[DFT-PBEsol] monoclinic VTi₃O₈ (space group Cm), +1% (001) biaxial strain: net spin moment = 0.1 μ_B/atom
[HSE06@PBE] monoclinic Cd₃SSe₂ (space group Cm): calculated band gap = 1.4 eV
[DFT-PBEsol] Sc2InGaB2N6 (space group C2): electron effective mass = 0.94 m₀
[DFT-r2SCAN] ilmenite-type SnMnO₃ (space group R-3), +2.25% [11-20]/[0001] shear strain (remark: not the ground state): net spin moment = 1.0 μ_B/atom
[DFT-PBEsol] monoclinic Ga₂Al₂P₃As (space group Pm): unit-cell parameter a = 6.395 Å, length of lattice vector b = 3.885 Å, unit cell dimension c = 6.724 Å, crystallographic density Dx = 3.591 g cm⁻³, avg. NN distance rNN = 2.372 Å, β angle of the conventional unit cell = 90.03 deg
[DFT-r2SCAN] alpha-Si₃N₄, uniaxial strain ε = -1% along [1-100]: strain energy Es = 1.221 meV atom⁻¹, applied uniaxial stress (σ > 0 for tension) = -3.682 GPa
[GW (G0W0 from PBE)] AlNbO4 (space group P-4m2), on the lattice of GaNbO4: calculated band gap = 3.5 eV
[DFT-PBEsol] InTaO2 (space group R-3m), at 10 GPa: unit-cell parameter a = 2.895 Å, unit cell dimension c = 21.19 Å, crystallographic density Dx = 10.62 g cm⁻³, avg. NN distance rNN = 2.280 Å, smallest first-neighbour distance of indium = 2.806 Å, longest center-to-vertex distance in the In coordination polyhedron = 2.895 Å
[HSE03] Sn₃ZrS₇Se, freestanding sheet: calculated Eg (direct) = 1.208 eV
[PBE+U] orthorhombic RhMnLiO₄ (space group Imma): unit-cell parameter a = 5.880 Å, length of lattice vector b = 6.112 Å, unit cell dimension c = 8.351 Å
[SevenNet-0 (machine-learned potential)] PbCaRu2O6 (space group I-42m): lowest optical phonon frequency at Γ (imaginary shown as negative) = -138.3 cm-1
[DFT-PBE] orthorhombic TiPtHf (space group Pnma), pressure: 10 GPa: V/N = 18 Å3/atom
[DFT-r2SCAN] MoWS₂Se₂, freestanding sheet, uniaxial strain of +3.2% parallel to the shortest primitive vector, no Poisson relaxation: electron affinity = 4.3 eV
[WC] tetragonal ZrHfO₄ (space group P-4m2) (remark: doubtful): reciprocal of the direction-averaged inverse hole effective mass = 1.650 m₀
[DFT-r2SCAN] Hf2Zr2S3Se5 (space group P3m1), +3% biaxial strain in the (0001) plane, other dimensions held: electron effective mass = 0.59 m₀
[PET-MAD-S 1.6 (machine-learned potential)] monoclinic RbCs₅Br₆ (space group P2/m): V/N = 40 Å3/atom
[PET-OMAD-S (machine-learned potential)] tetragonal NbP (space group I4₁md), +1.6% (001) biaxial strain, out-of-plane dimension fixed: lowest optical phonon frequency at Γ (imaginary shown as negative) = 163.9 cm-1
[GW (G0W0 from PBE)] HfZrS4 (space group P2/m), +2.25% shear strain between [010] and [100]: calculated Eg (direct) = 1.723 eV
[MACE-MPA-0+D3(BJ) (machine-learned potential)] monoclinic SnSi₂Se₆ (space group C2) (remark: doubtful: it relaxed to a cell whose proportions differ from the given one's by over 8%): E_f = -0.3 eV atom⁻¹
[DFT-HSE06] Sr3ZnO4 (space group Pm-3m): calculated band gap = 1.4 eV
[r2SCAN+D3(BJ)] monoclinic BiS₂ (space group C2/m): unit-cell parameter a = 15.82 Å, length of lattice vector b = 4.018 Å, unit cell dimension c = 11.41 Å, crystallographic density Dx = 6.307 g cm⁻³, avg. NN distance rNN = 2.432 Å, β angle of the conventional unit cell = 127.5 deg
[DFT-r2SCAN] sillimanite (Al2SiO5) (space group Pnma), -0.8% biaxial strain in the (100) plane: V/N = 10 Å3/atom [lab value: unstrained Al2SiO5 (Pnma): volume = 10.38 Å³/atom (298 K, diffraction)]
[rigid-ion Morse (force field)] β-quartz SiO₂, +4.5% (0001) biaxial strain, out-of-plane dimension fixed: lowest optical phonon frequency at Γ (imaginary shown as negative) = 128.3 cm-1
[WC] hexagonal LaCa₇ (space group P-6m2), -3% (0001) biaxial strain: average DOS within approximately ±0.2 eV of the Fermi level = 1.508 states/eV per atom, strain energy Es = 12.95 meV atom⁻¹, mean in-plane normal stress in the tension-positive convention = -1.888 GPa